{"formula": "Mo₃SSe₄Te", "sg": "Cm", "xc": "rVV10", "remark": "doubtful", "me* [m0]": 0.69}
{"formula": "Ag₂HgGeS₄", "sg": "I4̄2m", "xc": "DFT-HSE06", "theoretical band gap [eV]": 1.3}
{"formula": "Ca₂HfS₄", "sg": "I4/mmm", "xc": "r²SCANh", "theoretical band gap [eV]": 1.1}
{"formula": "TeAsI", "sg": "P3m1", "xc": "DFT (LDA)", "volume per atom [Å3/atom]": 30}
{"formula": "HfIr2Ga", "sg": "I4/mmm", "xc": "MS0", "volume per atom [Å3/atom]": 15}
{"formula": "Pb₂Cd₂S₃Se", "sg": "R3̄m", "xc": "DFT (LDA)", "hole effective mass mh* harmonically averaged over directions [m0]": 0.369}
{"formula": "beta-Co₂As₂O₇", "xc": "PBEsol+U+SOC", "largest local spin magnetic moment μ_spin [μB]": 2.752, "largest absolute orbital contribution to an atom's magnetic moment [μB]": 0.179}
{"formula": "Hf₂Si", "sg": "P6₃/mmc", "xc": "DFT-HSE06", "remark": "doubtful: it includes the strain energy of another functional's geometry", "ΔHf [eV/atom]": -0.5, "measured": "Hf2Si (I4/mcm): formation enthalpy = -190 kJ/mol, or -0.65 eV/atom (298 K)"}
{"formula": "BaZrP2O8", "sg": "P-3m1", "xc": "DFT-PBEsol", "softest optical mode frequency at q = 0 (negative if unstable) [1/cm]": -45.47}
{"formula": "InAl2Sb3", "sg": "I-4m2", "xc": "DFT-HSE06", "theoretical smallest direct gap [eV]": 1.486}
{"formula": "In₆P₃SbAs₂", "sg": "C2/m", "xc": "DFT-r2SCAN", "polycrystalline transverse sound velocity [km s⁻¹]": 2.233, "Debye temperature from elastic constants [K]": 262.5}
{"formula": "gamma2′-AuCd", "xc": "PET-MAD-S 1.6 (machine-learned potential)", "ΔHf [eV/atom]": -0.2, "measured": "AuCd (phase not stated): formation enthalpy = -9.28 kcal/mol, or -0.201 eV/atom (298.15 K)"}
{"formula": "Hf₂Zr₃NbN₆", "sg": "P6̄m2", "xc": "DFT-HSE06", "theoretical band gap [eV]": 0.0}
{"formula": "AuAsCO", "sg": "P2₁/m", "case": "in the unit cell of AgAsCO", "xc": "TM", "theoretical smallest direct gap [eV]": 1.135}
{"formula": "HfTi₂Te₆", "sg": "P3̄1m", "xc": "r²SCAN+rVV10", "ΔHf [eV/atom]": -0.9}
{"formula": "YScIn2N4", "sg": "R-3m", "case": "+0.8% uniaxial strain along [0001]", "xc": "DFT-r2SCAN", "strain-induced change in total energy [meV atom⁻¹]": 0.709, "applied uniaxial stress (σ > 0 for tension) [GPa]": 2.471}
{"formula": "HfTiSnS₆", "sg": "R3", "xc": "DFT-r2SCAN", "remark": "doubtful: it includes the strain energy of another functional's geometry", "ΔHf [eV/atom]": -1.2}
{"formula": "SrCa₂P₂", "sg": "P3̄m1", "xc": "DD-r²SCANH", "theoretical smallest direct gap [eV]": 3.059}
{"formula": "Ti₃Zn₂Cd", "sg": "Cmmm", "case": "in the unit cell of Ti₃Zn₂Ga", "xc": "DFT-HSE06", "theoretical band gap [eV]": 0.0}
{"formula": "MgHg₂ZnS₄", "sg": "P3m1", "xc": "DFT-PBEsol", "elastic constant C13 [GPa]": 45.18, "elastic constant C33 [GPa]": 106.5, "elastic constant C44 [GPa]": 16.06, "Voigt-Reuss-Hill Poisson ratio ν_VRH": 0.364, "polycrystalline longitudinal sound velocity [km s⁻¹]": 3.945, "polycrystalline transverse sound velocity [km s⁻¹]": 1.824}
{"formula": "fluorite-type PtGa₂", "sg": "Fm3̄m", "case": "uniaxial [001] strain of +2%", "xc": "DFT-r2SCAN", "softest optical mode frequency at q = 0 (negative if unstable) [1/cm]": 160.5, "300 K lattice-scattering resistivity in the basal plane [μΩ-cm]": 11.47, "c-axis resistivity due to electron-phonon scattering at 300 K [μΩ-cm]": 10.44, "electron-phonon coupling parameter": 0.704, "electronic mean free path at T = 300 K [nm]": 7.863, "measured": "unstrained PtGa2 (Fm-3m): resistivity = 19.05 μΩ cm (single crystal, 293 K, four-probe)"}
{"formula": "MgSn₂S₃", "sg": "P3̄m1", "xc": "SCAN", "remark": "doubtful: the gap is so narrow that the bands may be crossed or inverted", "theoretical smallest direct gap [eV]": 0.462}
{"formula": "GaB₃N₄", "sg": "Pm", "case": "in the unit cell of ScB₃N₄", "xc": "DFT-PBEsol", "remark": "without LO-TO splitting", "maximum zone-center phonon frequency (no LO-TO splitting) [1/cm]": 1141}
{"formula": "AgCd₂AlSe₄", "sg": "I4̄2m", "xc": "N12", "elastic constant C13 [GPa]": 44.73, "elastic constant C33 [GPa]": 63.48, "elastic constant C44 [GPa]": 24.91, "Voigt-Reuss-Hill Poisson ratio ν_VRH": 0.345, "polycrystalline longitudinal sound velocity [km s⁻¹]": 3.769, "polycrystalline transverse sound velocity [km s⁻¹]": 1.832}